- LiTaO3 in P6322: PBE0@PBE calculated band gap 5.79 eV; vs experiment: LiTaO3 (R3c): band gap = 4.8 eV (powder, UV-vis diffuse reflectance)
- InBN2 in P-4m2: GW (G₀W₀@PBEsol) calculated band gap 1.68 eV
- zinc blende ZnSe, (001) in-plane biaxial strain of -0.8%: GW (G₀W₀@PBE) calculated band gap 2.40 eV; vs experiment: ZnSe (F-43m): band gap = 2.7 eV (p-type)
- B4 zinc(II) oxide: DFT-PBE calculated band gap 0.73 eV; vs experiment: band gap = 3.3 eV (298 K)
- NaCl-type cesium fluoride, at p = 3 GPa: HSE06@PBE calculated band gap 7.50 eV; vs experiment: CsF (rock salt, Fm-3m) at ambient pressure: band gap = 9.8 eV (mostly low-temperature values)
- zinc blende boron phosphide, -1.5% strain along [110], no Poisson relaxation: GW (G₀W₀@PBE) calculated band gap 1.76 eV; vs experiment: unstrained BP (F-43m): band gap = 2.0 eV (300 K)
- tetragonal LaC2 in I4/mmm, +2% uniaxial strain along [110]: DFT-r2SCAN calculated band gap 0.00 eV; vs experiment: unstrained LaC2 (tI6 (CaC2 type), I4/mmm): band gap = 0 eV (a metal, no gap)
- c-boron nitride, (001) in-plane biaxial strain of -1%: HSE06@PBE calculated band gap 5.74 eV; vs experiment: unstrained BN (cubic, F-43m): band gap = 6.0 eV (uncertainty 0.5 eV, X-ray emission spectra)
- wurtzite cadmium selenide: DFT (LDA) calculated band gap 0.46 eV; vs experiment: band gap = 1.74 eV (hexagonal)
- cubic lithium antimonide, +0.8% axial strain in the [110] direction: DFT-PBE calculated band gap 0.65 eV; vs experiment: unstrained Li3Sb (β, Fm-3m): band gap = 1.25 eV
- CdLiN in F-43m, lattice parameters set to LiZnN values: B3LYP calculated band gap 1.43 eV
- A15 AuTa3: DFT (LDA) calculated band gap 0.00 eV; vs experiment: band gap = 0 eV (A15, a metal, no gap)
- lithium zinc arsenide (LiZnAs) in F-43m, lattice parameters set to LiZnP values: DFT-PBEsol calculated band gap 0.79 eV; vs experiment: unstrained LiZnAs (F-43m): band gap = 1.5 eV (direct)
- antifluorite sodium selenide, (111) in-plane biaxial strain of +1%: GW (G₀W₀@PBE) calculated band gap 3.48 eV
- Li2ZrN2 in P-3m1: DFT-r2SCAN calculated band gap 2.11 eV
- wurtzite silicon carbide, (0001) in-plane biaxial strain of +1.5%: WC calculated band gap 2.29 eV; vs experiment: unstrained SiC (P63mc): band gap = 3.33 eV (optical)
- Al3PSb2 in I-4m2: GW (G₀W₀@PBE) calculated band gap 1.50 eV
- zinc blende cadmium(II) sulfide, at p = 6 GPa: GW (G₀W₀@PBE) calculated band gap 2.14 eV; vs experiment: CdS (sphalerite, F-43m) at ambient pressure: band gap = 2.42 eV (298 K)
- hcp rhenium, at p = 2.5 GPa: rev-vdW-DF2 calculated band gap 0.00 eV; vs experiment: Re (P63/mmc) at ambient pressure: band gap = 0 eV (a metal, no gap)
- PbFCl-type BaFI: DFT-r2SCAN calculated band gap 4.51 eV
- rock-salt SrSe in Fm-3m: GW (G₀W₀@PBEsol) calculated band gap 3.43 eV; vs experiment: band gap = 3.81 eV (NaCl type, single crystal, 2 K, indirect, X conduction band to Γ valence band)
- Mg2LiP2 in I4/mmm: r²SCAN+rVV10 calculated band gap 0.00 eV
- SnCdSSe in R3m: DFT-PBEsol calculated band gap 0.00 eV
- TiOS in P213, lattice parameters set to ZrOS values: DFT (LDA) calculated band gap 1.41 eV